First-principles data

- orthorhombic Co2PtCu (space group Pmmm, no. 47): SOGGA volume 11.8 Å³ per atom
- Mn3P (space group I-4): GGA-PBEsol volume 10.5 Å³ per atom [experiment: volume 12.13 Å³/atom (diffraction)]
- Hf4NbC5 (space group I4/m): SevenNet-l3i5 (machine-learned potential) volume 12.3 Å³ per atom
- TaTi2O6 (space group P-31m), P-31m order with 67% unlike pairs: r²SCAN volume 10.7 Å³ per atom
- triclinic C26H17F2NO4 (space group P-1, no. 2): SevenNet-0+D3(BJ) (machine-learned potential) (remark: doubtful: the cell isn't fully relaxed) volume 9.4 Å³ per atom [experiment: volume 10.11 Å³/atom (173 K, diffraction)]
- Cd3STe2 (space group Imm2), -2% biaxial strain in the (001) plane: SOGGA volume 30.0 Å³ per atom
- cubic LiScNiSi (space group F-43m, no. 216): HSE volume 13.1 Å³ per atom
- Ba2Ag2S2Se (space group C2/m): vdW-DF-cx volume 27.4 Å³ per atom
- monoclinic Pb3SnSeSTe2 (space group Pm, no. 6), Pm site ordering, fraction of unlike pairs = 20%: GGA-PBEsol volume 29.5 Å³ per atom
- rhombohedral GePb6C6Sn (space group R3m, no. 160): MACE-MPA-0 (machine-learned potential) volume 20.1 Å³ per atom
- monoclinic HfZr2S3Te3 (space group Cm, no. 8), at 1.5 gigapascals: r2SCAN+D3(BJ) volume 25.7 Å³ per atom
- cubic xenon (Xe) (space group Im-3m, no. 229), at 2 gigapascals: rVV10 volume 45.9 Å³ per atom